1. Hf2Zr2TiN5 (space group Immm): DFT (r2SCAN) theoretical VBM–CBM gap 0.00 eV
2. SrAl₂TiO₆ (space group I-42m): DFT-PBEsol theoretical VBM–CBM gap 1.38 eV
3. LaCBr, two-dimensional (2D) nanosheet: DFT-PBE theoretical VBM–CBM gap 0.00 eV
4. GeSiAs2O (space group Cc): DFT (r2SCAN) theoretical VBM–CBM gap 0.98 eV
5. MoSeTe (space group P-6m2), -1% (0001) biaxial strain: PBE0@PBE theoretical VBM–CBM gap 1.60 eV
6. TiSe₂O₆ (space group P2₁/c), +0.8% (001) biaxial strain: PBE0 theoretical VBM–CBM gap 4.68 eV
7. PdCoGeSi (space group Pm): DFT-PBEsol theoretical VBM–CBM gap 0.00 eV
8. CuCo₂Ge₂ (space group Pmma): r²SCAN+rVV10 theoretical VBM–CBM gap 0.00 eV
9. TiPtP₂Cl₂ (space group P2/m), at the lattice parameters of ZrPtP₂Cl₂: DFT-PBE theoretical VBM–CBM gap 0.00 eV
10. wurtzite GaN (space group P63mc), at 4 GPa: WC theoretical VBM–CBM gap 2.01 eV [expt.: GaN (hexagonal, P63mc) at ambient pressure: band gap = 3.36 eV (300 K)]
11. GeSSe, two-dimensional (2D) nanosheet, strained +3% along both in-plane axes: PW91 theoretical VBM–CBM gap 0.31 eV
12. HfSi₅N₈ (space group I-4), -1.6% [001] uniaxial strain: DFT-PBEsol theoretical VBM–CBM gap 3.37 eV
13. stishovite (SiO₂): hybrid DFT (HSE06) theoretical VBM–CBM gap 6.89 eV [expt.: optical gap = 8.75 eV (single crystal, 290 K, optical absorption threshold)]
14. orthorhombic NiGe, +0.8% (001) biaxial strain: DFT-PBE theoretical VBM–CBM gap 0.00 eV
15. K₄Pd₃AuPb₄ (space group C222): DFT (r2SCAN) theoretical VBM–CBM gap 0.00 eV
16. CoNiAl₂ (space group Imm2): MS2 theoretical VBM–CBM gap 0.00 eV
17. SnGe₄STe₄ (space group R3m), +0.75% (11-20) biaxial strain: DFT-PBE theoretical VBM–CBM gap 0.54 eV
18. GaYN2 (space group Cm): PBE0@PBE theoretical VBM–CBM gap 3.28 eV
19. SrAl2ZrO6 (space group Imm2), +1.6% biaxial strain in the (001) plane, other dimensions held: HSE06@PBE theoretical VBM–CBM gap 5.49 eV
20. In₂AlP₃ (space group P3m1): hybrid DFT (HSE06) theoretical VBM–CBM gap 1.98 eV
21. TiSi₂O₆ (space group C222), -2% (001) biaxial strain: r²SCAN0 theoretical VBM–CBM gap 6.95 eV
22. SnGeSi2O8 (space group Pm): HSE06@PBE theoretical VBM–CBM gap 3.84 eV
23. Ta₃NbV₂N₆ (space group P321), +0.8% (0001) biaxial strain: DFT-PBEsol theoretical VBM–CBM gap 0.00 eV
24. FeGa2S4, sheet: PBE+rVV10L (remark: not the ground state) theoretical VBM–CBM gap 0.00 eV